Computed values

K2PbF4 (Pbam) by r2SCAN shifted to the HSE06 gap + SOC -> refractive index at 589 nm (along a) 1.59, refractive index at 589 nm (along b) 1.60, refractive index at 589 nm (along c) 1.61
Li$_{2}$SrRu$_{2}$O$_{7}$ (I4/mmm) by r2SCAN shifted to the HSE06 gap -> refractive index at 589 nm (across c) 3.57, refractive index at 589 nm (along c) 2.95
C15H12Br2N2 (P-1) by r2SCAN+rVV10 shifted to the HSE06 gap -> refractive index at 589 nm (at 43° from b) 1.81, refractive index at 589 nm (at 11° from c) 1.85, refractive index at 589 nm (at 43° from a) 1.91
RbThReN4 (P21/m) by r2SCAN shifted to the HSE06 gap -> refractive index at 589 nm (perpendicular to the ab plane) 2.18, refractive index at 589 nm (along b) 2.26, refractive index at 589 nm (along a) 2.56
3R-molybdenum sulfide selenide by r2SCAN+rVV10 shifted to the HSE06 gap -> refractive index at 589 nm (across c) 4.92, refractive index at 589 nm (along c) 3.35
C$_{5}$H$_{14}$AsNO$_{4}$ (P2$_{1}$) by r2SCAN+rVV10 shifted to the HSE06 gap -> refractive index at 589 nm (at 4° from c) 1.58, refractive index at 589 nm (along b) 1.59, refractive index at 589 nm (nearly perpendicular to the bc plane) 1.61
AgNb$_{3}$O$_{8}$ (Cm) by r2SCAN shifted to the HSE06 gap -> refractive index at 589 nm (nearly perpendicular to the bc plane) 2.15, refractive index at 589 nm (along b) 2.19, refractive index at 589 nm (at 8° from c) 2.31
Al$_{2}$P$_{2}$Se$_{6}$ (R3) by r2SCAN+rVV10 shifted to the HSE06 gap -> refractive index at 589 nm (across c) 4.48, refractive index at 589 nm (along c) 2.90
ScCrO$_{4}$ (C222$_{1}$) by r2SCAN+U shifted to the HSE06 gap -> refractive index at 589 nm (along a) 2.77, refractive index at 589 nm (along b) 2.56, refractive index at 589 nm (along c) 2.64
Na$_{2}$AuP (Cmcm) by r2SCAN shifted to the HSE06 gap -> refractive index at 589 nm (along a) 2.81, refractive index at 589 nm (along b) 3.52, refractive index at 589 nm (along c) 1.54
SrSbTeO$_{6}$ (P-31c) by r2SCAN shifted to the HSE06 gap -> refractive index at 589 nm (across c) 1.65, refractive index at 589 nm (along c) 1.88
PrLuO3 (Pnma) by r2SCAN shifted to the HSE06 gap -> refractive index at 589 nm (along a) 2.05, refractive index at 589 nm (along b) 2.00, refractive index at 589 nm (along c) 2.07
SnCl$_{4}$·2H$_{2}$O (Pbcn) by r2SCAN+rVV10 shifted to the HSE06 gap -> refractive index at 589 nm (along a) 1.79, refractive index at 589 nm (along b) 1.68, refractive index at 589 nm (along c) 1.75
Th$_{2}$CBr$_{3}$ (C2/m) by r2SCAN+rVV10 shifted to the HSE06 gap -> refractive index at 589 nm (at 19° from a) 1.82, refractive index at 589 nm (along b) 2.22, refractive index at 589 nm (at 48° from c) 2.48
C12H16Br2MnN8 (C2/c) by r2SCAN+rVV10 shifted to the HSE06 gap -> refractive index at 589 nm (at 59° from a) 1.67, refractive index at 589 nm (along b) 1.73, refractive index at 589 nm (at 29° from c) 1.76
CoSnTeO$_{6}$ (P-31c) by r2SCAN+U shifted to the HSE06 gap -> refractive index at 589 nm (across c) 2.05, refractive index at 589 nm (along c) 1.98
Te$_{2}$O$_{3}$F$_{3}$ (R-3) by r2SCAN+rVV10 shifted to the HSE06 gap -> refractive index at 589 nm (across c) 1.97, refractive index at 589 nm (along c) 1.84
Cs$_{3}$BiF$_{7}$ (Cm) by r2SCAN shifted to the HSE06 gap -> refractive index at 589 nm (at 14° from a) 1.56, refractive index at 589 nm (at 55° from c) 1.58, refractive index at 589 nm (along b) 1.59
barium titanium selenide (Cc) by r2SCAN+rVV10 shifted to the HSE06 gap -> refractive index at 589 nm (perpendicular to the ab plane) 3.37, refractive index at 589 nm (along a) 3.39, refractive index at 589 nm (along b) 3.59; vs experiment: BaTiSe3 (P31c): refractive index = 3.2 (in the basal plane, polarised FTIR with ellipsometry)
Cs$_{3}$AcTa$_{2}$O$_{8}$ (P-3m1) by r2SCAN shifted to the HSE06 gap -> refractive index at 589 nm (across c) 1.77, refractive index at 589 nm (along c) 1.81
Ra$_{2}$B$_{2}$O$_{5}$ (P-1) by r2SCAN shifted to the HSE06 gap -> refractive index at 589 nm (at 32° from a) 1.68, refractive index at 589 nm (at 20° from c) 1.73, refractive index at 589 nm (at 24° from b) 1.74
K$_{2}$SrBe$_{2}$F$_{8}$ (R-3m) by r2SCAN shifted to the HSE06 gap -> refractive index at 589 nm (across c) 1.42, refractive index at 589 nm (along c) 1.43
SrCrSeO$_{6}$ (C2) by r2SCAN shifted to the HSE06 gap -> refractive index at 589 nm (at 16° from c) 1.90, refractive index at 589 nm (at 16° from b) 2.08, refractive index at 589 nm (at 24° from a) 2.15
Rb$_{3}$Ce$_{2}$HoS$_{6}$ (C2/m) by r2SCAN+rVV10 shifted to the HSE06 gap -> refractive index at 589 nm (perpendicular to the ab plane) 1.99, refractive index at 589 nm (along b) 2.09, refractive index at 589 nm (along a) 2.09